{"formula": "Sr4MgZr3O10", "sg": "I-4m2", "xc": "PBEsol", "E_form [eV per atom]": -2.96}
{"formula": "ordered Cd0.5Zn0.5Se", "sg": "Pmc2_1", "xc": "PET-OMAD-S+D3(BJ) (machine-learned potential)", "E_form [eV per atom]": -0.53}
{"formula": "tetragonal BaC2", "sg": "I4/mmm", "xc": "PET-OMAD-S (machine-learned potential)", "E_form [eV per atom]": 0.17, "measured": "formation enthalpy = -74.9 kJ/mol (298.15 K)"}
{"formula": "ordered Sn0.75Si0.25C", "sg": "P-43m", "xc": "LAK", "E_form [eV per atom]": 0.56}
{"formula": "FeNbO4", "sg": "Cmmm", "xc": "r2SCAN", "remark": "doubtful: it includes the strain energy of another functional's geometry", "E_form [eV per atom]": -2.35}
{"formula": "sulvanite Cu3VS4", "sg": "P-43m", "xc": "PBE", "E_form [eV per atom]": -0.62}
{"formula": "In2GaSb3", "sg": "P3m1", "xc": "PBE+D4", "E_form [eV per atom]": -0.04}
{"formula": "V2Se8I", "sg": "I422", "xc": "PET-MAD-S 1.6 (machine-learned potential)", "E_form [eV per atom]": -0.50}
{"formula": "TiTaNbN3", "sg": "P3m1", "xc": "PBE", "E_form [eV per atom]": -1.22}
{"formula": "GaIn2PAs2", "sg": "P3m1", "xc": "PBEsol", "E_form [eV per atom]": -0.23}
{"formula": "germanium monoxide", "sg": "Cmce", "xc": "SevenNet-l3i5 (machine-learned potential)", "remark": "doubtful: it includes the strain energy of another functional's geometry", "E_form [eV per atom]": -0.97, "measured": "GeO (phase not stated): formation enthalpy = -261.9 kJ/mol (298.15 K, brown form)"}
{"formula": "RuPbGeTaO6", "sg": "F-43m", "xc": "LAK", "remark": "doubtful: it includes the strain energy of another functional's geometry", "E_form [eV per atom]": -1.74}
{"formula": "H2SnMoO6", "sg": "R-3", "xc": "PBE", "E_form [eV per atom]": -1.25}
{"formula": "RuNi3GeSi3", "sg": "Pm", "xc": "LDA", "E_form [eV per atom]": -0.56}
{"formula": "ordered In1.5Al0.5BN3", "sg": "Amm2", "xc": "PET-OMAD-S (machine-learned potential)", "remark": "doubtful: it includes the strain energy of another functional's geometry", "E_form [eV per atom]": 0.01}
{"formula": "CdTi4P4S", "sg": "I4/mmm", "xc": "PBE", "remark": "doubtful: it includes the strain energy of another functional's geometry", "E_form [eV per atom]": -0.61}
{"formula": "ruthenium monosilicide", "sg": "P6_3/mmc", "case": "relaxed from the NiAs structure type", "xc": "PBEsol", "E_form [eV per atom]": -0.41, "measured": "RuSi (phase not stated): formation enthalpy = -15.9 kcal/mol (298 K)"}
{"formula": "tin dioxide", "sg": "P6_222", "xc": "r²SCAN+D3(BJ)", "remark": "doubtful: it includes the strain energy of another functional's geometry", "E_form [eV per atom]": -1.41, "measured": "SnO2 (P42/mnm): formation enthalpy = -577.6 kJ/mol (298 K)"}
{"formula": "ordered InP0.5As0.5", "sg": "Pmn2_1", "xc": "SCAN", "E_form [eV per atom]": -0.32}
{"formula": "Ca4BiI5", "sg": "I4/mmm", "xc": "revPBE+D3(BJ)", "remark": "doubtful: it includes the strain energy of another functional's geometry", "E_form [eV per atom]": -1.64}
{"formula": "zinc oxide", "sg": "P6_3/mmc", "xc": "vdW-DF", "E_form [eV per atom]": -1.42, "measured": "ZnO (zincite, P63mc): formation enthalpy = -348.28 kJ/mol, or -1.8048 eV/atom (298 K)"}
{"formula": "ordered Si0.5Ge2.5P4", "sg": "Pm", "xc": "AM05", "remark": "doubtful: it includes the strain energy of another functional's geometry", "E_form [eV per atom]": 0.20}
{"formula": "Sr2ZrRuO6", "sg": "I4/m", "xc": "vdW-DF", "E_form [eV per atom]": -2.85}
{"formula": "ordered Al0.5Ga0.5P", "sg": "Pmm2", "xc": "SevenNet-l3i5 (machine-learned potential)", "E_form [eV per atom]": -0.53}
{"formula": "SiMoN2", "sg": "R-3m", "xc": "MACE-MPA-0 (machine-learned potential)", "E_form [eV per atom]": -0.36}
{"formula": "PbSO3", "sg": "P21/m", "xc": "TPSS", "remark": "doubtful: it includes the strain energy of another functional's geometry", "E_form [eV per atom]": -1.26, "measured": "PbSO3 (phase not stated): formation enthalpy = -669.9 kJ/mol (298 K)"}
{"formula": "SnSi5C6", "sg": "P3m1", "xc": "r²SCAN+SOC", "E_form [eV per atom]": -0.07}
{"formula": "chromium phosphide", "sg": "Fm-3m", "xc": "MACE-MPA-0 (machine-learned potential)", "E_form [eV per atom]": -0.19, "measured": "CrP (Pnma): formation enthalpy = -124.2 kJ/mol (298.15 K, chemical vapour transport equilibria)"}
{"formula": "ordered Ta0.5Nb0.5C", "sg": "R-3m", "xc": "LDA", "E_form [eV per atom]": -0.70}
{"formula": "TeSi3O8", "sg": "C2", "xc": "PBE", "remark": "doubtful: it includes the strain energy of another functional's geometry", "E_form [eV per atom]": -2.24}
{"formula": "ordered AlSb0.2As0.8", "sg": "R3m", "xc": "MACE-MPA-0 (machine-learned potential)", "E_form [eV per atom]": -0.40}
{"formula": "In2Ga3AlSb6", "sg": "P3m1", "xc": "LDA", "remark": "doubtful: it includes the strain energy of another functional's geometry", "E_form [eV per atom]": -0.08}